Calculated properties

Compound, Symmetry, Case, Theory, Remark, Result, experiment
GaAlO3, P-1, "In substituting for Al, 1 in 6", PBEsol, -, calculated widest gap near the Fermi level 2.803 eV; calculated gap between filled and empty levels 2.803 eV, "GaAlO3 (alloy, R-3c): band gap = 6.45 eV (film, XPS energy-loss onset)"
monoclinic Cs2Ag4Cl4IBr, #6, -, HSE06@PBE, -, calculated band gap 3.38 eV, -
rhombohedral PbSiAs2, #160, -, optB86b-vdW, doubtful: it includes the strain energy of another functional's geometry, energy of formation 0.15 eV/atom, -
WTe2, -, sheet, PBEsol, -, electron affinity 3.82 eV, -
orthorhombic In3AsSb2(010) surface, #44, 13.8 Å thick, PBE, -, mean distance to the nearest neighbour 2.743 Å; distance between the film's outermost nuclei 12.03 Å; shortest distance between two atoms 2.655 Å, -
Mg4ZnO5, R-3m, "Sb substituting for Mg (site 2 of 2), 1 in 16", PBEsol, -, substitution energy 7.82 eV, -
monoclinic Ta5Sb3As, #8, -, PET-OMAD-S (machine-learned potential), -, volume 19.9 Å³/atom, -
rhombohedral MgSiO3, #155, -, rigid-ion Morse (force field), -, shear modulus (Hill average) 75.20 GPa; Young's modulus (Hill average) 202.0 GPa; elastic constant C11 339.9 GPa; elastic constant C12 177.6 GPa; elastic constant C13 110.5 GPa; elastic constant C33 457.0 GPa, MgSiO3 (Pnma): shear modulus = 177 GPa (Brillouin scattering); MgSiO3 (phase not stated): Young's modulus = 90 GPa (ceramic)
rutile TiO2(110) surface, -, 12.9 Å thick, RPBE, doubtful: it includes the strain energy of another functional's geometry, surface energy 0.04 J/m2, "TiO2 (rutile, P42/mnm): mean surface energy = 2.2 J/m² (surface enthalpy)"
α-quartz GeO2, P3121, "(0001) surface, 5.8 Å film", HSE06, -, calculated band gap 3.48 eV, "bulk GeO2 (hexagonal, quartz type, P3121): band gap = 6.6 eV"
L10 AgAu(110) surface, #123, 10.3 Å thick, PBE, -, work function 4.65 eV, -
monoclinic Ge3Si, #12, "Mn_Si, 1/12 substitution", LDA, doubtful, net spin moment of the cell 3 μB, -
tetragonal Sr3CaHg2Sn2, #115, -, PBE, -, volume 32.0 Å³/atom, -
rhombohedral La2SbBi(11-20) surface, #166, 4.6 Å thick, PET-OMat-S (machine-learned potential), -, surface energy 0.72 J/m2, -
Zn5S3Se2, R3m, -, PBEsol, -, energy of formation -0.75 eV/atom, -
trigonal CdZn3O4, #156, "neutral Zn_Cd, 32-site supercell", LDA, -, calculated gap between filled and empty levels 0.186 eV, -
tetragonal LaRhAs, #109, "Si_As, doped with 25% silicon", r2SCAN, -, lattice constant a 4.231 Å; lattice constant c 14.74 Å; mean distance from the doped site to its 3 nearest neighbours 2.318 Å; change in volume per atom -0.134 %, -
orthorhombic NbMoTa2S8, #47, -, PBE, -, density 5.580 g/cm³; mean distance to the nearest neighbour 2.419 Å; lattice constant a 3.327 Å; lattice constant b 8.488 Å; lattice constant c 8.507 Å; mean distance from Ta to its 6 nearest neighbours 2.443 Å, -
tetragonal BiInH6, #123, "neutral Li_i, 32-site supercell", PBEsol, -, largest shift of a host atom 0.815 Å, -
B1 RbI, -, "neutral V_Rb, 32-site supercell", PBE, -, net spin moment of the cell 0.963 μB; largest spin moment on one atom 0.068 μB, -
rhombohedral TaNbFe4Al2(11-20) surface, #166, 10.4 Å thick, optB88-vdW, doubtful, work function 4.38 eV, -
trigonal Cd3SeTe2(11-20) surface, #156, 9.2 Å thick, PET-MAD-S 1.6 (machine-learned potential), -, surface energy 0.28 J/m2, -
tetragonal YFe4Al8, #139, "neutral Fe_Al (14-fold site), 26-site supercell", PBEsol, -, density of states within about 0.4 eV of the Fermi level 0.635 states/eV per atom; spin polarisation near the Fermi level -28.00 %; net spin moment of the cell 13.24 μB; largest spin moment on one atom 2.360 μB, -
orthorhombic CdZnSSe(010) surface, #26, 21.1 Å thick, HSE06@PBE, -, electron affinity 4.12 eV, -